crystal, symmetry, system, method, remark, result, experiment
CsPbAlCl6, "P312, no. 149", -, MACE-MPA-0+D3(BJ) (machine-learned potential), -, elastic constant C44 7.91 GPa; Voigt-Reuss-Hill Poisson ratio ν_VRH 0.388; longitudinal sound velocity vl (polycrystalline) 2.719 km s⁻¹; transverse acoustic velocity vT in polycrystalline form 1.164 km s⁻¹; Debye characteristic temperature from elastic data 120.6 K, -
CuCdAlS3, "Cm, no. 8", -, DSH, -, calculated minimum direct band gap 2.667 eV, -
D022 NbPd3, -, "(110) biaxial strain, ε = -1.5%", HSE06, -, softest optical mode frequency at q = 0 (negative if unstable) 142.2 cm-1, -
NbAuLi, "Cmme, no. 67", 12 GPa, GGA-PBEsol, -, softest optical mode frequency at q = 0 (negative if unstable) 54.02 cm-1, -
CdSnO3, "P21/m, no. 11", -, GGA-PBEsol, -, calculated minimum direct band gap 0.835 eV, CdSnO3 (Pnma): band gap 3.0 eV (powder)
Ti2HfGa5, "I4mm, no. 107", -, PET-OMat-S (machine-learned potential), -, E_f -0.33 eV atom⁻¹, -
FeMn2CoAl2, "I4/mmm, no. 139", -, GGA-PBEsol, -, volume 11.6 A^3/atom, -
HfAu4Ag, "C2/m, no. 12", -, SevenNet-0 (machine-learned potential), -, Voigt–Reuss–Hill shear modulus 13.16 GPa; Young's modulus (Voigt–Reuss–Hill average) 38.08 GPa; Voigt-Reuss-Hill Poisson ratio ν_VRH 0.447; longitudinal sound velocity vl (polycrystalline) 2.931 km s⁻¹; transverse acoustic velocity vT in polycrystalline form 0.904 km s⁻¹; Debye characteristic temperature from elastic data 116.0 K, -
ottemannite Sn2S3, Pnma, -1% biaxial strain in the (001) plane, LDA, -, calculated minimum direct band gap 0.375 eV, -
Ti2HfNbC4, P4mm, -, PET-MAD-S 1.6 (machine-learned potential), -, volume 11.1 A^3/atom, -
GaO, "I4/mmm, no. 139", -, HSE06, doubtful: it includes the strain energy of another functional's geometry, E_f -1.62 eV atom⁻¹, -
ZrTi5C6, "P4/mmm, no. 123", -, GGA-PBEsol, -, "near-Fermi-level density of states (DOS, window half-width ≈ 0.4 eV) 0.167 states/eV per atom", -
MgZnS2, "I-42d, no. 122", -, DD-RSH-CAM, -, calculated energy gap 4.74 eV, -
Be2Zn2Se3Te, "R3m, no. 160", -, PET-OMAD-S (machine-learned potential), -, softest optical mode frequency at q = 0 (negative if unstable) 37.12 cm-1, -
Fr2BaCl4, "I4/mmm, no. 139", -, r²SCAN, without LO-TO splitting, highest-frequency Γ mode without LO–TO splitting 228 cm-1, -
La2PdCuGe2, "P-6m2, no. 187", 3 GPa, r²SCAN, -, softest optical mode frequency at q = 0 (negative if unstable) 32.94 cm-1, -